First-principles data

* Ti2Nb3N5 [R-3m], -0.5% biaxial strain in the (11-20) plane: PBE density of states within about 0.2 eV of the Fermi energy 0.450 states/eV per atom, strain energy 0.885 meV atom⁻¹, mean in-plane stress σ∥ (positive = tensile) -2.768 GPa
* Ba2ZnBi2 [#72]: rSCAN calculated Eg 0.29 eV
* BiScAl2O6 [I-42m]: BLYP calculated Eg 2.82 eV
* smithsonite (zinc carbonate), biaxially strained by +1% in the (0001) plane: PBEsol (remark: without LO-TO splitting) highest-frequency Γ mode without LO–TO splitting 1395 cm-1; vs observed: unstrained ZnCO3 (R-3c): highest zone-centre phonon = 1408 cm⁻¹ (powder, Raman)